Simulation summary

At the PBEsol level, BaSr₂TiCrO₈ in R3m, No. 160 shows an atomic volume of 14.8 Å3/atom. According to r2SCAN, TiTaRuCo5 in Pmm2 (+2% biaxial strain in the (100) plane) has an atomic volume of 12.1 Å3/atom. According to MACE-MPA-0 (machine-learned potential), B2 AuZn has an atomic volume of 16.2 Å3/atom. As measured, AuZn (Pm-3m) has a volume of 15.58 Å³/atom (diffraction). According to LDA, Si2GeC in P63mc (+4.5% biaxial strain in the (0001) plane) has an atomic volume of 15.8 Å3/atom. According to PBEsol, FeMnPtNi in Pmmm, No. 47 (+2% biaxial strain parallel to (001)) has an atomic volume of 12.5 Å3/atom. At the AM05 level, SnGeSi6 in R3m shows an atomic volume of 22.2 Å3/atom. According to PET-MAD-S 1.6 (machine-learned potential), HfAl in P4/mmm, No. 123 has an atomic volume of 18.4 Å3/atom. According to PBEsol, GeSiCSn in Pmn21 (+2% uniaxial strain along [001]) has an atomic volume of 18.3 Å3/atom. At the PBEsol level, Ga₄PN₃ in P4̄3m, No. 215 (-2% biaxial strain parallel to (111)) shows an atomic volume of 12.9 Å3/atom. According to PBEsol, GeSi₅N₈ in I4̄, No. 82 (+3% biaxial strain parallel to (001)) has an atomic volume of 10.1 Å3/atom. At the PBE level, Sc₂PBr₂Cl in Pmmm, No. 47 (+2% biaxial strain parallel to (010)) shows an atomic volume of 25.8 Å3/atom. At the PBEsol level, VW3CN3 in P3m1 shows an atomic volume of 9.8 Å3/atom. According to PBEsol, CdZnMn₄O₈ in F222, No. 22 has an atomic volume of 11.2 Å3/atom. According to PBEsol, cubic perovskite PbZrO₃ has an atomic volume of 14.2 Å3/atom. Experiment gives PbZrO3 (Pbam) a volume of 14.25 Å³/atom (300 K, diffraction). According to PET-OMAD-S (machine-learned potential), Cd2SSe in R-3m (at 0.5 GPa) has an atomic volume of 20.9 Å3/atom. At the MACE-MPA-0 (machine-learned potential) level, Tl₄PbI₆ in Pbam, No. 55 shows an atomic volume of 42.9 Å3/atom. Experimentally, Tl4PbI6 (Pbam) has a volume of 39.36 Å³/atom (diffraction). At the Tersoff (force field) level, Ge₃Si₁₃ in Pm, No. 6 (+1.5% biaxial strain parallel to (001)) shows an atomic volume of 21.0 Å3/atom. At the PBEsol level, Hf3Nb4C3N4 in Cm (-1% uniaxial strain along [010]) shows an atomic volume of 11.1 Å3/atom. At the PBEsol level, RbAlPBr in Cc (+1.5% biaxial strain in the (100) plane) shows an atomic volume of 31.6 Å3/atom. According to Stillinger-Weber (force field), Cd₃Zn₅S₈ in P3m1, No. 156 has an atomic volume of 21.5 Å3/atom. At the LDA level, MoCoSi in F4̄3m, No. 216 (remark: doubtful) shows an atomic volume of 13.5 Å3/atom. At the r2SCAN level, CdZn₃S₄ in P3m1, No. 156 (uniaxially strained by -2.4% along [11̄00]) shows an atomic volume of 20.7 Å3/atom. At the PET-OMat-S (machine-learned potential) level, alpha2-Ti₃Ga shows an atomic volume of 16.4 Å3/atom. Experimentally, Ti3Ga (P63/mmc) has a volume of 16.54 Å³/atom (diffraction). According to PBEsol, HfTi₂VO₈ in P2, No. 3 (-0.8% biaxial strain parallel to (010)) has an atomic volume of 10.4 Å3/atom.